Simulation summary

trigonal Zn3Cd2MgS6 [P3m1, #156], sulfur-site chlorine (site 3 of 6), 1 in 24; r²SCAN+D4; calculated widest gap near the Fermi level: 1.863 eV; calculated gap between filled and empty levels: 0.000 eV
monoclinic InNaK2As2 [C2/c, #15]; evGW@r²SCAN; calculated widest gap near the Fermi level: 1.161 eV; calculated gap between filled and empty levels: 1.161 eV
orthorhombic SnAuScS2Se [Cmcm, #63], gold-site silver, 1 in 6; revM06 (remark: doubtful: the cells may differ in a second way, such as a distortion that only some of them made, so their differences needn't come from the stated change); calculated widest gap near the Fermi level: 2.812 eV; calculated gap between filled and empty levels: 2.812 eV
orthorhombic AlSc7N8 [Pmmm, #47], neutral vacant nitrogen site (site 3 of 4), 32-atom cell; hybrid DFT (HSE06); calculated widest gap near the Fermi level: 0.422 eV; calculated gap between filled and empty levels: 0.000 eV
tetragonal Rb2Cs2OBr2 [I4/mmm, #139], neutral lithium at an interstitial site, 35-atom cell; r²SCAN+D3(BJ)-ATM; calculated widest gap near the Fermi level: 1.394 eV; calculated gap between filled and empty levels: 0.000 eV
trigonal ZnMnBaF6 [P312, #149], neutral vacant fluorine site, 27-atom cell; hybrid DFT (HSE06); calculated widest gap near the Fermi level: 1.870 eV; calculated gap between filled and empty levels: 1.870 eV; net spin moment of the cell: 14 μB; largest spin moment on one atom: 4.644 μB
β-bismuth niobate, oxygen-site hydrogen (site 8 of 8), 3.12% H; hybrid DFT (HSE06); calculated widest gap near the Fermi level: 3.542 eV; calculated gap between filled and empty levels: 0.000 eV [experimental value: undoped BiNbO4 (P-1): band gap 3.36 eV (powder, diffuse reflectance)]
trigonal ZnCd2Mg3Se6 [P3m1, #156], neutral vacant magnesium site (site 1 of 3), 48-atom cell; mBEEF; calculated widest gap near the Fermi level: 1.703 eV; calculated gap between filled and empty levels: 0.055 eV
monoclinic AsNbO4 [P2_1, #4], neutral native arsenic interstitial, 24-atom cell; hybrid DFT (HSE06); calculated widest gap near the Fermi level: 1.737 eV; calculated gap between filled and empty levels: 1.737 eV; net spin moment of the cell: 1 μB; largest spin moment on one atom: 0.219 μB
orthorhombic HfInAgS4 [Imma, #74]; r²SCAN+SOC; calculated widest gap near the Fermi level: 0.994 eV; calculated gap between filled and empty levels: 0.994 eV
tetragonal TiAg4Se4 [I-42m, #121], titanium-site hafnium, 1 in 4; GW (G0W0 from r²SCAN); calculated widest gap near the Fermi level: 1.603 eV; calculated gap between filled and empty levels: 1.603 eV
orthorhombic W2Se3Te [Pmm2, #25]; B3PW91; calculated widest gap near the Fermi level: 1.843 eV; calculated gap between filled and empty levels: 1.843 eV
monoclinic Cd2Pb6SeTe7 [Pm, #6], neutral lead-on-cadmium antisite (next to 6 Te), 32-atom cell; hybrid DFT (HSE06); calculated widest gap near the Fermi level: 1.004 eV; calculated gap between filled and empty levels: 1.004 eV
ferropseudobrookite (iron dititanate), neutral vacant oxygen site (next to 2 Fe and 2 Ti), 48-atom cell; PBEsol0 (remark: doubtful); calculated widest gap near the Fermi level: 1.214 eV
monoclinic SnPb4S4Se [C2, #5], tin-site aluminum, 1 in 5; hybrid DFT (HSE06) (remark: doubtful: the cells may differ in a second way, such as a distortion that only some of them made, so their differences needn't come from the stated change); calculated widest gap near the Fermi level: 0.868 eV
Cd2ZnS2Se [P1]; hybrid DFT (HSE06); calculated widest gap near the Fermi level: 1.892 eV; calculated gap between filled and empty levels: 1.892 eV
monoclinic Al8PAs5Sb2 [Cm, #8], neutral vacant aluminum site (site 1 of 8), 32-atom cell; TPSSh; calculated widest gap near the Fermi level: 0.783 eV; calculated gap between filled and empty levels: 0.000 eV; largest spin moment on one atom: 0.107 μB
Pb7S6Te [R-3m], Se substituting for Te, 1 in 4; HSEsol; calculated widest gap near the Fermi level: 0.683 eV; calculated gap between filled and empty levels: 0.683 eV
rhombohedral RuLaBa2O6 [R-3, #148], lanthanum-site yttrium, 1 in 4; hybrid DFT (HSE06) (remark: not the ground state); calculated widest gap near the Fermi level: 2.114 eV; calculated gap between filled and empty levels: 2.114 eV; net spin moment of the cell: 12 μB; largest spin moment on one atom: 1.904 μB
Na2NiPbO4 [P2/m], neutral Na vacancy (site 1 of 2), 32-atom cell; hybrid DFT (HSE06); calculated widest gap near the Fermi level: 0.992 eV; calculated gap between filled and empty levels: 0.000 eV; net spin moment of the cell: 7 μB; largest spin moment on one atom: 1.740 μB
monoclinic Ni3Mg2O8 [C2/m, #12], nickel-site cobalt (site 1 of 2), 1 in 6; vdW-DF-C09 (remark: doubtful); calculated widest gap near the Fermi level: 0.447 eV
wolframite-type InVO4 [P2/c], Zr substituting for In, 1 in 4; r²SCAN+rVV10; calculated widest gap near the Fermi level: 1.863 eV; calculated gap between filled and empty levels: 0.000 eV
alpha-PbO2-type GeO2 [Pbcn], V substituting for Ge, 1 in 8; HISS (remark: doubtful); calculated widest gap near the Fermi level: 4.029 eV [experimental value: undoped GeO2 (amorphous): optical gap 5.6 eV (absorption edge, fused glass)]
In3Al2N5 [Imm2], neutral Al vacancy, 30-atom cell; hybrid DFT (HSE06); calculated widest gap near the Fermi level: 0.500 eV; calculated gap between filled and empty levels: 0.500 eV; net spin moment of the cell: 3 μB; largest spin moment on one atom: 0.702 μB [experimental value: Al0.40In0.60N (alloy, P63mc): optical gap 2.3 eV (film, 298 K, apparent gap, high residual carrier concentration, optical transmittance)]
trigonal YLa5O9 [P31m, #157], lanthanum-site scandium (7-fold site), 1 in 10; hybrid DFT (HSE06); calculated widest gap near the Fermi level: 5.160 eV; calculated gap between filled and empty levels: 5.160 eV
triclinic RbCN5O2 [P1, #1], nitrogen-site silicon (site 4 of 5), 1 in 20; hybrid DFT (HSE06); calculated widest gap near the Fermi level: 2.084 eV; calculated gap between filled and empty levels: 2.084 eV; net spin moment of the cell: 1 μB; largest spin moment on one atom: 0.665 μB
orthorhombic Si2N2O (disilicon dinitride oxide) [Cmc2_1, #36], silicon-site ruthenium, 6.25% Ru; sX-LDA; calculated widest gap near the Fermi level: 2.755 eV; calculated gap between filled and empty levels: 2.755 eV
trigonal LiRbTeCl6 [P312, #149], neutral native chlorine interstitial, 27-atom cell; DFT-PBEsol; calculated widest gap near the Fermi level: 1.751 eV; calculated gap between filled and empty levels: 0.739 eV
monoclinic AuLiP2 [C2/m, #12], gold-site zinc, 1 in 12; hybrid DFT (HSE06); calculated widest gap near the Fermi level: 0.575 eV; calculated gap between filled and empty levels: 0.000 eV
orthorhombic Zn4SSe3 [Amm2, #38], zinc-site aluminum (next to 4 Se), 1 in 16; DFT (LDA); calculated widest gap near the Fermi level: 1.187 eV; calculated gap between filled and empty levels: 0.000 eV
pyrite-type tin dioxide, tin-site platinum, 1 in 16; DD-r²SCANH; calculated widest gap near the Fermi level: 3.192 eV; calculated gap between filled and empty levels: 3.192 eV [experimental value: undoped SnO2 (P42/mnm): band gap 3.6 eV (bulk)]
tetragonal Tl2SeI4 [I4/mmm, #139], neutral vacant iodine site, 28-atom cell; hybrid DFT (HSE06); calculated widest gap near the Fermi level: 1.579 eV; calculated gap between filled and empty levels: 1.579 eV; net spin moment of the cell: 1 μB; largest spin moment on one atom: 0.412 μB